Simulation summary

With DFT-LDA, we obtain for hexagonal Ge<sub>2</sub>Sb<sub>2</sub>Te<sub>5</sub> (-1% isotropic strain within the (0001) plane) a computed min. direct gap of 0.345 eV. When unstrained Ge2Sb2Te5 (hexagonal, P-3m1) is measured, the optical gap is 0.5 eV.
Calculations on In<sub>2</sub>AlSb<sub>3</sub> in I-4m2, No. 119 (+0.5% isotropic strain within the (001) plane) with GLLB-SC yield a computed min. direct gap of 0.602 eV.
With PBE+D3(BJ), we obtain for Ti<sub>2</sub>N<sub>2</sub>ClBr in Pmm2, No. 25 a computed min. direct gap of 0.584 eV.
Calculations on Sr<sub>2</sub>F<sub>3</sub>Cl in R3m, No. 160 with GW (G₀W₀@PBEsol) yield a computed min. direct gap of 8.986 eV.
Calculations on YAl<sub>5</sub>N<sub>6</sub> in P-3m1, No. 164 (using the YGa<sub>5</sub>N<sub>6</sub> cell parameters) with rSCAN yield a computed min. direct gap of 1.865 eV.
With GW (G₀W₀@PBE), we obtain for ordered Ge<sub>0.25</sub>Si<sub>0.75</sub> in P-4m2, No. 115 a computed min. direct gap of 1.144 eV.
Calculations on ordered W<sub>0.75</sub>Mo<sub>0.25</sub>O<sub>3</sub> in Pmm2, No. 25 (-0.75% isotropic strain within the (100) plane) with DFT (PBEsol) yield a computed min. direct gap of 0.329 eV.
With HSE06@PBE, we obtain for SnSi<sub>2</sub>O<sub>6</sub> in C2, No. 5 a computed min. direct gap of 5.257 eV.
With GW (G₀W₀@PBE), we obtain for SiGe in P-6m2 a computed min. direct gap of 1.303 eV.
With HSE06@PBE, we obtain for PbCd<sub>2</sub>ZnSe<sub>4</sub> in P3m1, No. 156 a computed min. direct gap of 1.684 eV.
With r2SCAN+D3(BJ), we obtain for alpha-Rh<sub>2</sub>O<sub>3</sub> (+2% isotropic strain within the (0001) plane) a computed min. direct gap of 1.091 eV. As measured, unstrained Rh2O3 (III, Pbca) has a band gap of 1.2 eV.
With GFN1-xTB (tight binding), we obtain for ZrS<sub>2</sub> in I4<sub>1</sub>/amd, No. 141 (remark: doubtful: it relaxed to a cell whose proportions differ from the given one's by over 8%) a computed min. direct gap of 0.929 eV.
With r2SCAN+D3(BJ), we obtain for LiBiBr<sub>4</sub> in C2/m, No. 12 a computed min. direct gap of 2.942 eV.
With revPBE, we obtain for Al<sub>2</sub>BN<sub>3</sub> in P3m1, No. 156 a computed min. direct gap of 4.545 eV.
Calculations on In<sub>6</sub>P<sub>4</sub>SbAs in Cm, No. 8 with PBE0 yield a computed min. direct gap of 1.575 eV.
With HSE06@PBE, we obtain for Sr<sub>2</sub>ZrSnO<sub>6</sub> in Amm2, No. 38 a computed min. direct gap of 4.760 eV.
Calculations on BePbSSe in P3m1, No. 156 with LDA (VWN) yield a computed min. direct gap of 0.674 eV.
With DFT (PBEsol), we obtain for α-quartz SiO<sub>2</sub> in P3<sub>2</sub>21, No. 154 a computed min. direct gap of 6.084 eV. In the lab, SiO2 (P42/mnm) shows an optical gap of 8.75 eV (single crystal, 290 K, optical absorption threshold).
Calculations on a sheet of VReS4 (isotropic in-plane strain of -1%) with AM05 yield a computed min. direct gap of 1.533 eV.
Calculations on ordered BaTe<sub>0.25</sub>Se<sub>0.75</sub> in Pm-3m, No. 221 with DFT-LDA yield a computed min. direct gap of 1.973 eV.
Calculations on In<sub>2</sub>Ga<sub>6</sub>Te<sub>3</sub>Se<sub>5</sub> in P3m1, No. 156 (P = 1 GPa) with r2SCAN+D3(BJ) yield a computed min. direct gap of 0.827 eV.
Calculations on Pb<sub>3</sub>S<sub>2</sub>Se in I4/mmm, No. 139 (under uniaxial strain of +1% in the [001] direction) with DFT (PBE) yield a computed min. direct gap of 0.407 eV.
With DFT-LDA, we obtain for Cu<sub>2</sub>InAlO<sub>4</sub> in P-3m1, No. 164 a computed min. direct gap of 1.142 eV.
Calculations on Bi<sub>2</sub>S<sub>3</sub> in R-3m, No. 166 with PBE+D3(BJ) yield a computed min. direct gap of 0.565 eV. In experiments on Bi2S3 (Pnma), the smallest direct gap is 1.7 eV (electrodeposited film).